Simulation summary

We ran r²SCAN on Fe2PdNi5 [Pbam] (+1% biaxial strain in the (001) plane) and found that its net magnetic moment μ is 1.3 μB/atom. When orthorhombic Li3Y3Pd2PtSi3 [Imm2, no. 44] is calculated with HSE06, the theoretical bandgap is 0.9 eV. When trigonal ZrSn2SSe5 [P3m1, no. 156] is calculated with SCAN, the effective mass of electrons is 0.44 m_e. We ran r²SCAN on D024 TiPt3 [P63/mmc] (+2.25% shear strain between [0001] and [11-20]) and found that its D(E) averaged from about 0.4 eV below to about 0.4 eV above EF is 0.500 states/eV per atom, its strain energy is 2.266 meV/atom and its shearing stress (τ) is 2.107 GPa. When orthorhombic Mg3PdAu5Zn3 [Imm2, no. 44] (under uniaxial strain of +1.5% in the [100] direction) is calculated with HSEsol, the D(E) averaged from about 0.4 eV below to about 0.4 eV above EF is 0.226 states/eV per atom. When Ta2CrOs [P4/mmm] is calculated with HISS, the bulk modulus is 294 GPa. We ran r²SCAN on trigonal Mn4FeAl2O [P-3m1, no. 164] and found that its net magnetic moment μ is 2.2 μB/atom. We ran r²SCAN on cubic SnO2 [Pa-3, no. 205] and found that its cell volume per atom is 11 Å3/atom. When SnO2 (P42/mnm) is measured, the volume is 11.97 Å³/atom (diffraction).